Simulation summary

formula; symmetry; expt.; functional; cell volume per atom [Å3/atom]
Mo3C2H; P6_3/mmc; -; PBEsol; 10
Ag2MgHfO4; Pbcn; -; r2SCAN; 14
sodium antimony hexafluoride; Fm-3m; volume = 17.13 Å³/atom (diffraction); r2SCAN; 18
calcium iridium oxide (CaIr2O5); P4_2/mnm; -; r2SCAN; 12
CuAuGeSe3; Cc; -; r²SCAN+rVV10; 23
cobalt platinum antimonide (Co4Pt3Sb); R-3m; -; r2SCAN; 14
copper manganese rhodium oxide (CuMnRh2O5); P-6m2; -; r²SCAN+U; 11
Ni2In2O5; C2/c; -; r²SCAN+U; 11